DFT results

| crystal | symmetry | functional | bulk modulus K [GPa] | measured |
|---|---|---|---|---|
| cubic Zn$_3$CdS$_4$ | P-43m, #215 | PET-OMAD-S+D3(BJ) (machine-learned potential) | 77 | - |
| hexagonal close-packed Mg | - | r²SCAN | 40 | bulk modulus = 35.4 GPa (hcp, polycrystal) |
| tetragonal Ba$_3$HfO$_5$ | I4/mcm, #140 | SevenNet-0 (machine-learned potential) | 57 | - |
| orthorhombic In$_3$GaSb$_2$P$_2$ | Cmm2, #35 | r²SCAN | 56 | - |
| rhombohedral Hf$_5$Zr$_2$N$_7$ | R-3m, #166 | PET-OMAD-S (machine-learned potential) | 257 | - |
| rhombohedral CdZn$_4$S$_5$ | R3m, #160 | MACE-MPA-0 (machine-learned potential) | 65 | - |
| rhombohedral Mg$_3$SeO$_6$ | R-3, #148 | PBEsol | 141 | - |
| galena (PbS) | - | MACE-MPA-0 (machine-learned potential) | 50 | bulk modulus = 52.88 GPa (galena, 298 K) |
| HfZr2CN2 | Imm2 | PET-OMAD-S (machine-learned potential) | 235 | - |
| monoclinic Hf$_2$GeSi$_3$N$_8$ | Pm, #6 | PET-OMAD-S (machine-learned potential) | 190 | - |
| Al2SiO5 | Cmcm | PBEsol | 222 | Al2SiO5 (sillimanite, Pnma): bulk modulus = 170 GPa (single crystal, approximate value, isothermal, high-pressure X-ray diffraction) |
| monoclinic Al$_2$B$_2$As$_3$Sb | Cm, #8 | PBEsol | 64 | - |
| cubic HgTe | F-43m, #216 | PET-OMat-S+D3(BJ) (machine-learned potential) | 41 | bulk modulus = 42.3 GPa |
| Nb3CN2 | P-6m2 | PBE | 297 | - |
| CdHg3Zn4Se8 | R3m | MACE-MPA-0 (machine-learned potential) | 46 | - |
| tetragonal AgCuIn$_4$ | I422, #97 | PBE | 53 | - |
| tetragonal Al$_3$FeCo$_2$Ni$_2$ | I4mm, #107 | SevenNet-l3i5 (machine-learned potential) | 174 | - |
| orthorhombic Ge$_2$N$_2$O | Cmc2$_1$, #36 | PBEsol | 78 | - |
| tetragonal In$_2$AsP | P-4m2, #115 | GFN1-xTB (tight binding) | 60 | - |
| cubic Al$_3$InAs$_4$ | P-43m, #215 | PBEsol | 68 | - |
| Fe2CoNi | Pmmm | MACE-MPA-0 (machine-learned potential) | 147 | - |
| rhombohedral SrAgCuSi | R3m, #160 | PET-MAD-S 1.6 (machine-learned potential) | 58 | - |
| monoclinic Mg$_2$AlInP$_2$O$_{10}$ | P2$_1$, #4 | MACE-MPA-0 (machine-learned potential) | 63 | - |
| rhombohedral GaAl$_4$N$_5$ | R3m, #160 | SevenNet-0+D3(BJ) (machine-learned potential) | 204 | - |
| trigonal TaNbN$_2$ | P321, #150 | PET-OMAD-S (machine-learned potential) | 283 | - |
| orthorhombic HfTiGe$_2$Si$_2$ | F222, #22 | PET-OMat-S (machine-learned potential) | 121 | - |
| TiNbSi4 | F222 | SevenNet-0 (machine-learned potential) | 152 | - |
| rhombohedral Ga$_2$AlInO$_6$ | R3, #146 | SevenNet-l3i5 (machine-learned potential) | 188 | - |
| Al2 Ga1 In1 O6 | R3 | PBEsol | 211 | - |
| orthorhombic HfTiN$_2$Cl$_2$ | Pmm2, #25 | PBE+D3(BJ) | 46 | - |
| Be3ZnSTe3 | R3m | PBE | 59 | - |
| cubic Si$_4$SnGe$_3$ | P-43m, #215 | GFN1-xTB (tight binding) | 76 | - |